Computed values

When TiNiIn (space group Amm2) is calculated with DFT-LDA, the magnetic moment per atom is 0.12 μB per atom. We ran HSE06@PBE on Cd<sub>2</sub>SnSiO<sub>6</sub> (space group R3) ((10-10) in-plane biaxial strain of -3.6%, no out-of-plane cell relaxation) and found that its theoretical band gap is 3.72 eV. We ran DFT (PBEsol) on MoVN<sub>2</sub> (space group P4/mmm) (under 2.5 GPa) and found that its length of lattice vector a is 2.966 Å, its lattice parameter c is 4.175 Å, its density is 7.907 g/cm3, its mean distance to the closest neighbouring atom is 2.088 Å and its avg. NN distance at the Mo site (6 neighbors) is 2.094 Å. When hexagonal yttrium orthoaluminate (space group P6<sub>3</sub>/mmc) is calculated with AM05 (remark: doubtful: it includes the strain energy of another functional's geometry), the formation energy is -3.25 eV per atom. Experiment gives YAlO3 (perovskite, Pnma) a formation enthalpy of -1813.4 kJ/mol (298 K). We ran r2SCAN meta-GGA on AgAl (space group Cmmm) (under 2.5 GPa) and found that its DOS within ~0.2 eV of E<sub>F</sub> is 0.243 states/eV per atom and its average electron speed at the Fermi level is 10.81 10⁵ m/s. When TaWN<sub>2</sub> (space group Imm2) is calculated with MACE-MPA-0 (machine-learned potential), the volume per atom is 10.4 Å³ per atom. When Ti<sub>2</sub>PtNiSn<sub>2</sub> (space group R3m) (fixed Zr<sub>2</sub>PtNiSn<sub>2</sub> cell) is calculated with DFT (PBE), the mean distance to the closest neighbouring atom is 2.681 Å and the mean first-shell distance ⟨R⟩ for the Ti site is 2.880 Å. When ScAl<sub>3</sub>C<sub>3</sub> (space group P6<sub>3</sub>/mmc) is calculated with DFT (PBE) (remark: doubtful: it includes the strain energy of another functional's geometry), the formation energy is -0.39 eV per atom. When Li<sub>2</sub>Ti<sub>3</sub>VO<sub>8</sub> (space group P6<sub>3</sub>mc) is calculated with PBE+U, the magnetic moment per atom is 0.00 μB per atom. When zincblende gallium arsenide (space group F-43m) (+4.5% shear deformation between [110] and [001]) is calculated with Tersoff (force field), the lowest optical phonon frequency at Γ (imaginary shown as negative) is 347.1 cm-1. We ran DFT (PBE) on Co<sub>3</sub>NiSb<sub>12</sub> (space group R-3) and found that its length of lattice vector a is 12.94 Å and its lattice parameter c is 7.910 Å. When In<sub>2</sub>SSe<sub>2</sub> (space group P-3m1) (+2% (0001) biaxial strain) is calculated with DFT-LDA, the volume per atom is 24.3 Å³ per atom. We ran PET-OMat-S (machine-learned potential) on Re<sub>2</sub>AgGa (space group P4/mmm) and found that its formation energy is 0.65 eV per atom. When MgCd<sub>4</sub>ZnTe<sub>6</sub> (space group Cm) is calculated with GLLB-SC, the hole effective mass (harmonic mean over directions) is 0.249 m_e. When CdZnSSe (space group Pmc2<sub>1</sub>) (-1.2% uniaxial strain parallel to [010]) is calculated with r2SCAN meta-GGA, the theoretical band gap is 1.61 eV. Measurements on Cd0.5Zn0.5S0.5Se0.5 (wurtzite, P63mc) find a band gap of 2.45 eV (film, 300 K, optical transmission). We ran DFT (PBEsol) on TaZrCN (space group P3m1) (-2.4% uniaxial strain parallel to [1-100]) and found that its volume per atom is 11.5 Å³ per atom. When Cd<sub>5</sub>Se<sub>4</sub>Te (space group I-4m2) is calculated with DFT (PBEsol), the theoretical minimum direct band gap is 0.363 eV. Experiment gives CdSe0.8Te0.2 (alloy, P63mc) a band gap of 1.56 eV (film, optical absorption). When ZrTiSi<sub>2</sub> (space group Pmmm) is calculated with MACE-MPA-0 (machine-learned potential) (remark: without LO-TO splitting), the highest Γ-point phonon frequency is 358 cm-1. When ScInO<sub>3</sub> (space group R32) is calculated with HSEsol, the theoretical minimum direct band gap is 4.681 eV. When a two-dimensional crystal of SnBiSbTe<sub>4</sub> is calculated with DFT (PBEsol), the ionization potential is 4.98 eV. We ran HSE06@PBE on GeBi<sub>3</sub>SbTe<sub>7</sub> (space group P3m1) ((0001) in-plane biaxial strain of +3%, no out-of-plane cell relaxation) (remark: doubtful: the step to a band edge, which was taken from another method's bands, may not hold here) and found that its theoretical band gap is 0.54 eV. When TaNbSb<sub>2</sub>O<sub>10</sub> (space group Pm) (+1.5% (100) biaxial strain) is calculated with DFT (PBEsol), the length of lattice vector a is 3.827 Å, the unit-cell parameter b is 3.885 Å, the lattice parameter c is 13.23 Å, the density is 5.720 g/cm3, the mean distance to the closest neighbouring atom is 1.936 Å and the minimum first-shell coordination distance d<sub>min</sub> of O is 1.862 Å. When Ca<sub>3</sub>Ga (space group Fm-3m) (under 2 GPa) is calculated with DFT (PBEsol), the DOS within ~0.2 eV of E<sub>F</sub> is 0.721 states/eV per atom and the average electron speed at the Fermi level is 3.575 10⁵ m/s. We ran PBE+D3(BJ) on B2 rubidium fluoride and found that its formation energy is -2.66 eV per atom. Experimentally, RbF (Fm-3m) has a formation enthalpy of -557.7 kJ/mol (298 K). We ran PBE+SOC on InAl (space group Cmmm) and found that its DOS within ~0.2 eV of E<sub>F</sub> is 0.465 states/eV per atom and its average electron speed at the Fermi level is 14.50 10⁵ m/s. We ran DFT (PBE) on Ga3AlO6 (space group Cm) (+1.6% uniaxial strain along [010], other dimensions held) and found that its mean distance to the closest neighbouring atom is 1.884 Å, its minimum first-shell coordination distance d<sub>min</sub> of O is 1.859 Å and its longest O–neighbour distance in the first coordination sphere is 2.122 Å. We ran r2SCAN meta-GGA on tetragonal K2SnCl6 (space group P4/mnc) (+1.5% uniaxial strain along [001]) and found that its theoretical band gap is 3.31 eV. When Sc<sub>2</sub>GaN<sub>3</sub> (space group P-3m1) (-2.25% (0001) biaxial strain) is calculated with HSE06 hybrid DFT, the theoretical band gap is 1.85 eV. We ran DFT (PBE) on InGa<sub>2</sub>Al<sub>2</sub>Sb<sub>5</sub> (space group R3m) (+1% (0001) biaxial strain) and found that its ε<sub>zz</sub> (z normal to the (0001) plane) is -0.488 %. When lithium auride (space group P2/m) is calculated with SCAN (remark: doubtful: it includes the strain energy of another functional's geometry), the formation energy is -0.56 eV per atom. We ran GLLB-SC on TiZrO<sub>4</sub> (space group P2<sub>1</sub>) and found that its theoretical band gap is 4.71 eV. In experiments on TiZrO4 (alloy, Pbcn), the band gap is 3.65 eV (diffuse reflectance at room temperature). When HfSi5C6 (space group P3m1) is calculated with SevenNet-0 (machine-learned potential), the C44 is 44.58 GPa and the Poisson's ratio (Voigt–Reuss–Hill average) is 0.329.